According to LDA, ZrTe₃ (zirconium tritelluride) (space group P2₁/m) has an atomic volume of 28 Å^3/atom. When it is measured, the volume is 28.95 Å³/atom (293 K, diffraction).